DFT (PBEsol) gives Zr₂HgN [Cmcm] (remark: without LO-TO splitting) a highest optical phonon frequency at Γ of 545 cm-1.
r2SCAN meta-GGA gives MgCd4O5 [I4/m] (+1% biaxial strain in the (100) plane) (remark: without LO-TO splitting) a highest optical phonon frequency at Γ of 447 cm-1.
vdW-DF3-opt1 gives SbS [P-3m1] (+2.25% [11-20]/[0001] shear strain) (remark: without LO-TO splitting) a highest optical phonon frequency at Γ of 265 cm-1.
rVV10 gives C₂HgN₂S₂ [C2/m] (at 1.5 GPa) (remark: without LO-TO splitting) a highest optical phonon frequency at Γ of 2063 cm-1. As measured, C2HgN2S2 (C2/m) at ambient pressure has a highest zone-centre phonon of 2112 cm⁻¹ (Raman spectroscopy).
r2SCAN meta-GGA predicts that MgGaScSe₂Te₂ [C2] (cell parameters taken from MgGaAlSe₂Te₂) (remark: without LO-TO splitting) has a highest optical phonon frequency at Γ of 300 cm-1.
DFT-LDA gives laughing gas [Pnma] (remark: without LO-TO splitting) a highest optical phonon frequency at Γ of 2294 cm-1.
DFT (PBEsol) gives Be2Hg2STe3 [Pmm2] (remark: without LO-TO splitting) a highest optical phonon frequency at Γ of 485 cm-1.
DFT (PBEsol) gives ordered Mg₀.₅Cd₀.₅Se [P4/mmm] (remark: without LO-TO splitting) a highest optical phonon frequency at Γ of 183 cm-1.
DFT (PBEsol) gives VPd₃Cu₂ [P4/mmm] (remark: without LO-TO splitting) a highest optical phonon frequency at Γ of 276 cm-1.
DFT (PBEsol) gives AgAu₂TeSe₃I [Cm] (-1.5% [001] uniaxial strain) (remark: without LO-TO splitting) a highest optical phonon frequency at Γ of 213 cm-1.
DFT (PBEsol) predicts that sodium hexafluorobismuthate [P312] (remark: without LO-TO splitting) has a highest optical phonon frequency at Γ of 542 cm-1.
DFT (PBEsol) predicts that BaCa3Se4 [P4/mmm] (at 2 GPa) (remark: without LO-TO splitting) has a highest optical phonon frequency at Γ of 241 cm-1.
PET-OMat-S (machine-learned potential) predicts that TiRu₃Al₂ [Cmmm] (remark: without LO-TO splitting) has a highest optical phonon frequency at Γ of 327 cm-1.
DFT (PBEsol) gives TiMnRhGe [F-43m] ((001) biaxial strain, ε = -0.8%) (remark: without LO-TO splitting) a highest optical phonon frequency at Γ of 270 cm-1.
MACE-MPA-0 (machine-learned potential) gives LuPd2Sn [Fm-3m] (remark: without LO-TO splitting) a highest optical phonon frequency at Γ of 133 cm-1.
Stillinger-Weber (force field) gives ordered CdS₀.₈Se₀.₂ [Cm] (remark: without LO-TO splitting) a highest optical phonon frequency at Γ of 378 cm-1.
r2SCAN meta-GGA predicts that Al₅P₂AsSb₂ [R3m] ((0001) biaxial strain, ε = -2%) (remark: without LO-TO splitting) has a highest optical phonon frequency at Γ of 454 cm-1.
DFT (PBEsol) predicts that NiCo2Ga3 [P4/mmm] (remark: without LO-TO splitting) has a highest optical phonon frequency at Γ of 250 cm-1.
r2SCAN meta-GGA predicts that MgCd₅S₂Te₄ [P3m1] (remark: without LO-TO splitting) has a highest optical phonon frequency at Γ of 363 cm-1.
PET-OMat-S (machine-learned potential) predicts that InBiSe2 [R3m] (remark: without LO-TO splitting) has a highest optical phonon frequency at Γ of 146 cm-1.
r2SCAN meta-GGA gives VMo2CrO6 [R3] (remark: doubtful: the cells may be in different spin or electronic states, so their differences needn't come from the stated change; without LO-TO splitting) a highest optical phonon frequency at Γ of 675 cm-1.
DFT (PBEsol) predicts that YSc₂N [R-3m] (remark: without LO-TO splitting) has a highest optical phonon frequency at Γ of 442 cm-1.
HSE06 hybrid DFT gives PbSnSe2 [P4/mmm] (remark: without LO-TO splitting) a highest optical phonon frequency at Γ of 88 cm-1.
DFT (PBEsol) gives Ba₃Ca₃Bi₂SbH₃ [R32] (at 2 GPa) (remark: without LO-TO splitting) a highest optical phonon frequency at Γ of 961 cm-1.